DFT results

Q: What does r2SCAN give for orthorhombic GeNi₄Si₃Zr₃ [Imm2]?
A: The lattice constant a is 3.864 Å, the lattice constant b is 12.76 Å, the lattice constant c is 6.399 Å, the density is 7.003 g/cm³, the mean distance to the nearest neighbour is 2.456 Å and the shortest distance from Ge to its first shell of neighbours is 2.411 Å.

Q: What does HSE06 give for monoclinic As₅B₆Sb [Pm]?
A: The lattice constant a is 5.945 Å, the lattice constant b is 3.428 Å, the lattice constant c is 8.401 Å, the density is 5.444 g/cm³, the mean distance to the nearest neighbour is 2.072 Å and the β of the conventional cell is 90.03 °.

Q: What does HSE06 give for Cd5ZnS2Te4 [Cm] (+1.5% biaxial strain in the (001) plane)?
A: The lattice constant a is 23.23 Å, the lattice constant b is 4.498 Å, the lattice constant c is 7.640 Å, the density is 5.324 g/cm³, the mean distance to the nearest neighbour is 2.634 Å and the shortest distance from Zn to its first shell of neighbours is 2.374 Å.

Task: estimate the r2SCAN result for rhombohedral InNb₃Ru₄ [R-3m] (-1.5% biaxial strain parallel to (0001)).
Answer: lattice constant a 4.404 Å, lattice constant c 22.34 Å, density 10.59 g/cm³, mean distance to the nearest neighbour 2.688 Å, shortest distance from Nb to its first shell of neighbours 2.675 Å and longest distance from Nb to its first shell of neighbours 3.160 Å

Q: What does PBEsol give for triclinic FeMn₃Pd₃ [P1]?
A: The lattice constant a is 2.677 Å, the lattice constant b is 4.551 Å, the lattice constant c is 7.928 Å, the density is 9.738 g/cm³ and the mean distance to the nearest neighbour is 2.534 Å.

When Fe2AlB2 (Cmmm) is measured, a = 2.926, b = 11.032, c = 2.868 Å (powder XRD, on the paper's own axes).
Q: What does PBEsol give for Fe2AlB2 [Cmmm] (spins parallel)?
A: The lattice constant a is 2.894 Å, the lattice constant b is 11.00 Å, the lattice constant c is 2.793 Å, the density is 5.986 g/cm³ and the mean distance to the nearest neighbour is 1.996 Å.

In experiments on CuPS3 (P42/mnm) at ambient pressure, a = 5.256, c = 15.066 Å (X-ray diffraction).
Q: What does HSE06 give for tetragonal CuPS₃ [P4₂/mnm] (P = 2 GPa)?
A: The lattice constant a is 5.208 Å, the lattice constant c is 14.93 Å, the density is 3.129 g/cm³, the mean distance to the nearest neighbour is 2.076 Å, the shortest distance from P to its first shell of neighbours is 1.999 Å and the longest distance from P to its first shell of neighbours is 2.097 Å.

Task: estimate the r2SCAN result for Ta2Ru [C2/m] (+2.4% uniaxial strain along [100]).
Answer: lattice constant a 10.49 Å, lattice constant b 3.144 Å, lattice constant c 6.500 Å, density 15.36 g/cm³, mean distance to the nearest neighbour 2.680 Å and shortest distance from Ru to its first shell of neighbours 2.670 Å

Task: estimate the r2SCAN result for HgGa4As4Se [R3m].
Answer: lattice constant a 4.046 Å, lattice constant c 50.54 Å, density 5.965 g/cm³ and mean distance to the nearest neighbour 2.459 Å

Q: What does r2SCAN give for Ag3Zn2F7 [I4/mmm] (at 8 GPa)?
A: The lattice constant a is 3.893 Å, the lattice constant c is 19.44 Å, the density is 6.618 g/cm³, the mean distance to the nearest neighbour is 2.059 Å, the shortest distance from Ag to its first shell of neighbours is 2.203 Å and the longest distance from Ag to its first shell of neighbours is 2.753 Å.

Task: estimate the PBEsol result for tetragonal Co₄Ge₃Ti [I4/mmm].
Answer: lattice constant a 4.079 Å, lattice constant c 11.45 Å, density 8.742 g/cm³, mean distance to the nearest neighbour 2.461 Å, shortest distance from Ti to its first shell of neighbours 2.502 Å and longest distance from Ti to its first shell of neighbours 2.884 Å

Task: estimate the r2SCAN result for orthorhombic BaFeN₃ [Pmc2₁].
Answer: lattice constant a 3.961 Å, lattice constant b 7.516 Å, lattice constant c 5.783 Å, density 4.537 g/cm³ and mean distance to the nearest neighbour 1.731 Å

Experimentally, In2O3 (Pbcn) has a = 7.929, b = 5.482, c = 5.59 Å (powder, on the paper's own axes). Experimentally, In2O3 (phase not stated) has a density of 7.179 g/cm³ (cubic).
Task: estimate the r2SCAN result for Rh2O3(II)-type indium oxide.
Answer: lattice constant a 7.991 Å, lattice constant b 5.527 Å, lattice constant c 5.621 Å, density 7.427 g/cm³, mean distance to the nearest neighbour 2.146 Å and shortest distance from O to its first shell of neighbours 2.139 Å

Task: estimate the r2SCAN+D3(BJ) result for orthorhombic PtTaTe₅ [Cmcm] (-3% biaxial strain parallel to (010)).
Answer: lattice constant a 3.631 Å, lattice constant b 13.75 Å, lattice constant c 15.04 Å, density 8.971 g/cm³, mean distance to the nearest neighbour 2.687 Å and shortest distance from Ta to its first shell of neighbours 2.816 Å

Experimentally, SnO (tetragonal, P4/nmm) has a density of 6.446 g/cm³ (273 K).
Q: What does r2SCAN+rVV10 give for tetragonal tin monoxide [I4/m]?
A: The lattice constant a is 10.21 Å, the lattice constant c is 3.258 Å, the density is 5.264 g/cm³ and the mean distance to the nearest neighbour is 2.104 Å.

Task: estimate the PBEsol result for tetragonal Ce₂CoNNi [P4/mmm].
Answer: lattice constant a 4.839 Å, lattice constant c 3.567 Å, density 8.188 g/cm³ and mean distance to the nearest neighbour 2.282 Å

Task: estimate the HSE06 result for tetragonal AgAlS₄Si [I-4].
Answer: lattice constant a 5.748 Å, lattice constant c 9.428 Å, density 3.104 g/cm³ and mean distance to the nearest neighbour 2.209 Å

Task: estimate the r2SCAN result for trigonal IMgO₆Tl [P312].
Answer: lattice constant a 5.179 Å, lattice constant c 4.688 Å and density 6.885 g/cm³

Q: What does r2SCAN give for orthorhombic Al₈CoTa₂Ti [Pmm2]?
A: The lattice constant a is 3.908 Å, the lattice constant b is 3.925 Å, the lattice constant c is 11.79 Å, the density is 6.288 g/cm³ and the mean distance to the nearest neighbour is 2.644 Å.

Q: What does PBE+U give for hexagonal Ag₆NiO₄ [P6₃mc]?
A: The lattice constant a is 8.404 Å and the lattice constant c is 5.346 Å.

Q: What does r2SCAN+D3(BJ) give for orthorhombic ordered WS₀.₅Se₁.₅ [Imm2]?
A: The lattice constant a is 3.266 Å, the lattice constant b is 25.92 Å, the lattice constant c is 5.650 Å, the density is 8.841 g/cm³ and the mean distance to the nearest neighbour is 2.487 Å.

Q: What does r2SCAN give for orthorhombic BiCu₆SbSe₈ [Amm2] (+2.4% biaxial strain parallel to (001))?
A: The lattice constant a is 8.336 Å, the lattice constant b is 8.247 Å, the lattice constant c is 10.90 Å, the density is 5.955 g/cm³, the mean distance to the nearest neighbour is 2.437 Å and the shortest distance from Sb to its first shell of neighbours is 2.662 Å.

Q: What does r2SCAN give for Mg2Pb2SnSe5 [I4/mmm] (at 4 GPa)?
A: The lattice constant a is 4.112 Å, the lattice constant c is 28.65 Å, the density is 6.694 g/cm³, the mean distance to the nearest neighbour is 2.742 Å, the shortest distance from Sn to its first shell of neighbours is 2.812 Å and the longest distance from Sn to its first shell of neighbours is 2.908 Å.

Q: What does r2SCAN give for tetragonal Al₅IrNi₃Ru [P4mm]?
A: The lattice constant a is 2.942 Å, the lattice constant c is 14.35 Å, the density is 8.078 g/cm³, the mean distance to the nearest neighbour is 2.515 Å, the shortest distance from Ni to its first shell of neighbours is 2.493 Å and the longest distance from Ni to its first shell of neighbours is 2.942 Å.